First-principles data

Calculations on the (101) surface of VRh in P4/mmm (4.3 Å film) with WC (remark: doubtful: it includes the strain energy of another functional's geometry) yield an E_surf of 2.4 J/m². With hybrid DFT (HSE06), we obtain for a (0 0 1) slab of MnAl2Ge in Cmcm (7.9 Å film) a net magnetic moment μ of 0.7 μB per atom. With DFT (LDA), we obtain for hafnia (HfO2) in C2/m a calculated band gap of 4.3 eV. As measured, HfO2 (P21/c) has a band gap of 5.9 eV. With hybrid DFT (HSE06), we obtain for the (10-10) surface of Nb2RhAl3 in P63/mmc (4.5 Å film) an average DOS within approximately ±0.2 eV of the Fermi level of 0.721 states/eV per atom. Calculations on a neutral vacancy on the Sb sublattice (V(Sb)) in BaMg2Sb2 in I4/mmm (45-atom cell, from the pure elements) with DFT-PBEsol yield a formation energy E_f of 2.3 eV. Calculations on VSn2 in I4/mcm with HSEsol yield a calculated band gap of 0.0 eV. With DD-r²SCANH, we obtain for neutral antisite Zn on the Te sublattice (Zn(Te)) in BeZn2Se2Te in P3m1 (24-atom cell) a calculated widest DOS gap near the Fermi level EF of 1.893 eV. With HISS+SOC, we obtain for a (110) film of ScAuZnAl (about 9 Å thick) an E_vac − EF of 4.2 eV.